- Ni₄Co₃ (I4/mmm), ε = +2.4% along [001], all other strain components zero: DFT (PBEsol) average nearest-neighbor distance 2.438 Å, shortest Co–X distance (X in the first shell) 2.438 Å, d_max from Co to its first coordination shell 2.474 Å
- ScIn₃O₆ (R3̄), [112̄0]–[0001] shear strain: +3.6%: DFT (PBEsol) calculated minimum vertical band gap 2.122 eV
- Ga₂MnPO₈ (Cmmm): DFT (PBEsol) formation energy per atom -1.76 eV per atom
- Cu4GeTe5 (R-3m): PET-OMat-S (machine-learned potential) shear modulus (VRH average) 23.75 GPa, E_VRH 63.66 GPa, single-crystal elastic constant C11 95.62 GPa, single-crystal elastic constant C12 49.80 GPa, single-crystal elastic constant C13 53.40 GPa, single-crystal elastic constant C33 93.82 GPa
- FeRu₂LaO₆ (R3), +2.4% (0001) biaxial strain, out-of-plane dimension fixed: r2SCAN meta-GGA magnetic moment 0.70 μ_B/atom
- AgPt₂Mg₄ (R3̄m), (0001) in-plane biaxial strain of -0.8%: r2SCAN meta-GGA length of lattice vector a 4.475 Å, c 21.52 Å, density ρ 7.945 g cm⁻³, average nearest-neighbor distance 2.677 Å, shortest Mg–X distance (X in the first shell) 2.647 Å, d_max from Mg to its first coordination shell 3.412 Å
- USb2 (Pnma): DFT (PBEsol) (remark: without LO-TO splitting) highest optical phonon frequency at Γ 164 cm-1
- InCuCo (I4mm), at a pressure of 8 GPa: optB88-vdW calculated Eg 0.00 eV
- TeO₂F₂ (P4/mmm): r2SCAN+D3(BJ) volume 17.7 Å³ per atom
- BiPtMgLi (F4̄3m): r2SCAN meta-GGA volume 18.4 Å³ per atom
- Sn₃In₃Co₄ (P2/c): DFT (PBEsol) formation energy per atom -0.06 eV per atom
- SnSeO (P3₁): HSE06 hybrid DFT calculated minimum vertical band gap 2.357 eV
- B8 beryllium selenide: HSE06 hybrid DFT calculated minimum vertical band gap 3.349 eV; vs expt.: BeSe (zincblende, F-43m): smallest direct gap = 5.5 eV (direct gap at zone centre)
- GaPtMo (Cmmm), +2% uniaxial deformation along [100]: DFT-LDA calculated Eg 0.00 eV
- CrAgCuO₄ (I4̄): PET-MAD-S 1.6 (machine-learned potential) (remark: without LO-TO splitting) highest optical phonon frequency at Γ 817 cm-1
- Ni3Al (I4/mmm): BEEF-vdW aggregate compressional wave velocity VP 5.959 km s⁻¹, polycrystalline transverse sound velocity 2.998 km s⁻¹, Debye temperature from elastic constants 443.2 K; vs expt.: Ni3Al (Pm-3m): Debye temperature = 462 K (from elastic constants, from measured elastic constants)
- GaZn₃Au₄Ba₂ (P4̄m2), +4.5% (001) biaxial strain, out-of-plane dimension fixed: r2SCAN meta-GGA DOS within ~0.2 eV of EF 0.397 states/eV per atom, average in-plane stress (tensile positive) 4.914 GPa
- Co₂IrZr₃ (P3̄m1): DFT (PBEsol) (remark: not the ground state) volume 16.3 Å³ per atom
- AuNaRbBr₄ (Pmmm): MACE-MPA-0 (machine-learned potential) (remark: without LO-TO splitting) highest optical phonon frequency at Γ 177 cm-1
- NiSeTe (P213): DFT (PBEsol) volume 18.6 Å³ per atom
- iron diboride (FeB₂) (Pmmn), same cell size and shape as RuB₂: r2SCAN meta-GGA DOS within ~0.2 eV of EF 0.304 states/eV per atom
- InIr₇ (Fm3̄m), same cell size and shape as Pt₇In: MACE-MPA-0 (machine-learned potential) aggregate compressional wave velocity VP 4.397 km s⁻¹, polycrystalline transverse sound velocity 2.522 km s⁻¹, Debye temperature from elastic constants 330.4 K
- TaHfCSi (R3m): SevenNet-l3i5 (machine-learned potential) volume 14.8 Å³ per atom
- 1T-NbSe2 (P-3m1): optB88-vdW volume 22.6 Å³ per atom; vs expt.: NbSe2 (P-6m2): volume = 22.24 Å³/atom (diffraction)